DFT results

When Sn<sub>2</sub>ZrSr<sub>3</sub>O<sub>9</sub> (Cmmm, #65) (+1% biaxial strain in the (010) plane) is calculated with DFT (PBEsol), the atomic volume is 13.8 A^3/atom.

We ran WC on CuAl<sub>2</sub> (P-3m1, #164) (+2% biaxial strain in the (0001) plane) and found that its atomic volume is 14.8 A^3/atom. Experiment gives unstrained CuAl2 (I4/mcm) a volume of 14.96 Å³/atom (diffraction).

We ran DFT (PBE) on BaPbTi2O6 (P4/mmm) and found that its formation enthalpy is -2.68 eV/atom.

We ran r2SCAN meta-GGA on Al<sub>4</sub>Ni<sub>2</sub>CoRu (Pmmm, #47) and found that its density of states within about 0.2 eV of the Fermi energy is 0.287 states/eV per atom, its degree of spin polarisation around E<sub>F</sub> is 16.41 % and its highest spin magnetic moment among all atomic sites is 0.611 Bohr magnetons.

When Cd<sub>2</sub>STe (P-4m2, #115) is calculated with DFT (PBE), the atomic volume is 31.0 A^3/atom.

We ran GLLB-SC on MoWSe<sub>2</sub>Te<sub>2</sub> (P3m1, #156) (+6.75% shear strain between [11-20] and [0001]) and found that its directional harmonic mean hole mass ⟨1/m<sub>h</sub>*⟩⁻¹ is 1.066 m₀.

When Fe<sub>3</sub>Mn<sub>4</sub>KO<sub>12</sub> (Im-3, #204) is calculated with PBE+U, the atomic volume is 10.4 A^3/atom.

When KLaInTaO6 (P4mm) is calculated with r2SCAN+rVV10 (remark: doubtful: it includes the strain energy of another functional's geometry), the formation enthalpy is -2.89 eV/atom.

We ran PBE+D3(BJ) on NbBr<sub>5</sub> (I4/m, #87) and found that its atomic volume is 30.7 A^3/atom. In the lab, NbBr5 (P-1) shows a volume of 30.28 Å³/atom (215 K, diffraction).

When Nb<sub>2</sub>O<sub>5</sub> (Cmmm, #65) (+1.6% uniaxial strain along [100]) is calculated with HSE06@PBE, the computed minimum direct band gap is 4.014 eV. In the lab, unstrained Nb2O5 (orthorhombic T-phase, Pbam) shows a band gap of 3.42 eV (powder, UV-vis spectroscopy).

We ran HSE06 hybrid DFT on CdI2-type HfSe<sub>2</sub> (+1.5% shear strain between [11-20] and [0001]) (remark: doubtful: the step to a band edge, which was taken from another method's bands, may not hold here) and found that its computed band gap E<sub>g</sub> is 1.00 eV. When unstrained HfSe2 (P-3m1) is measured, the band gap is 1.1 eV.

We ran rSCAN on Pt<sub>5</sub>La (P6/mmm, #191) (remark: doubtful) and found that its density of states within about 0.2 eV of the Fermi energy is 0.695 states/eV per atom.

We ran DFT (PBEsol) on NbTaLi<sub>2</sub>O<sub>6</sub> (R3, #146) (+0.75% biaxial strain in the (11-20) plane) and found that its effective mass of electrons is 1.10 m₀.

When Cs<sub>2</sub>SeBr<sub>6</sub> (Fm-3m, #225) is calculated with DFT (PBEsol), the lowest Γ-point phonon frequency excluding acoustic modes (imaginary reported as negative) is 38.60 1/cm, the mean high-frequency relative permittivity is 4.511, the static refractive index n(0) averaged over directions is 2.124 and the Δn (n<sub>e</sub> − n<sub>o</sub>) is 0.000.

When NbTa<sub>2</sub>N<sub>3</sub> (P-3m1, #164) is calculated with PW91 (remark: doubtful: it includes the strain energy of another functional's geometry), the ΔE vs. P63/mmc order is 0.109 meV per atom.

When AlGa<sub>3</sub>P<sub>2</sub>Sb<sub>2</sub> (P3m1, #156) is calculated with DFT (PBEsol), the density of states within about 0.2 eV of the Fermi energy is 0.063 states/eV per atom.